Simulation summary

DFT (LDA) gives a (0001)-oriented α-quartz SiO2 surface in P3_221 (9.1 Å thick film) (remark: doubtful: it includes the strain energy of another functional's geometry) a surface energy σ of 2.54 J/m2. When SiO2 (quartz, P3121) is measured, the mean surface energy is 0.78 J/m² (powder).
Stillinger-Weber (force field) predicts that CdHg4Te5 in I-4m2 (remark: without LO-TO splitting) has a maximum zone-center phonon frequency (no LO-TO splitting) of 193 cm-1. Experiment gives Hg0.8Cd0.2Te (alloy, F-43m) a highest zone-centre phonon of 151.5 cm⁻¹ (film, 300 K, far-infrared reflectivity).
DFT (PBE) gives a (001)-oriented SnSiGe2 surface in C2/m (7.1 Å slab, dangling bonds saturated with H) an ionisation energy of 4.72 eV.
HSE06@PBE gives a (110) film of HgS (around 10 Å in thickness) a calculated band gap of 1.29 eV.
HSE06@PBE gives strontium on the barium site in cubic BaSnO3 in Pm-3m (on 1 of 7 sublattice sites) a calculated largest spacing between adjacent energy levels near the Fermi level of 2.687 eV and a calculated gap between the highest occupied and lowest unoccupied levels of 2.687 eV. Experimentally, undoped BaSnO3 (perovskite, Pm-3m) has a band gap of 3.1 eV.
DFT (PBEsol) gives a (010)-oriented VWSi4 surface in Cmmm (11.7 Å thick film) a near-Fermi-level density of states (DOS, window half-width ≈ 0.2 eV) of 0.596 states/eV per atom.
DFT (PBEsol) predicts that NiAl3 in Cmmm has a near-Fermi-level density of states (DOS, window half-width ≈ 0.4 eV) of 0.426 states/eV per atom.
PBE+rVV10L predicts that a sheet of WSSe in R3m (1-layer slab) has a hole effective mass (harmonic mean over directions) of 0.474 mₑ.
DFT (PBE) predicts that cadmium on the rhenium site in ReRu3 in P6_3/mmc (on 1 of 6 sublattice sites) has a ΔE_sub of 2.27 eV.
DFT (PBE) predicts that Zn substituting for In (site 1 of 2) in In2GaAlSb4 in P3m1 (under -2.4% of biaxial strain in the (0001) plane (on the ordered crystal's own axes), 1 in 8) (remark: doubtful: it includes the strain energy of another functional's geometry) has a ΔE_sub of -0.26 eV.
DFT (PBE) gives a (010)-oriented IrWO5 surface in Amm2 (3.9 Å thick film) a work function φ of 5.52 eV.
SevenNet-0+D3(BJ) (machine-learned potential) predicts that a neutral vacancy on the oxygen sublattice (site 2 of 2) in SnO2 in Pbca (48-atom supercell, Sn-rich conditions) has an E_f of 1.50 eV.
TPSS gives Ge substituting for Sb in KCdSb in P4/nmm (1 in 8) (remark: doubtful: it includes the strain energy of another functional's geometry) a ΔE_sub of 0.96 eV.
HSE06@PBE predicts that a (010)-oriented HfSiO4 surface in Cmmm (13.0 Å thick film) has an ionisation energy of 8.52 eV.
DFT (PBE) predicts that a (11-20)-oriented CaGeSi surface in R3m (7.8 Å thick film) has a near-Fermi-level density of states (DOS, window half-width ≈ 0.2 eV) of 0.358 states/eV per atom.
DFT (PBEsol) predicts that neutral interstitial aluminum in LiAlW2O8 in P2 (periodic cell with 24 atoms) has a total spin magnetic moment of the cell of 0.972 μB and a largest atomic spin magnetic moment of 0.096 μB.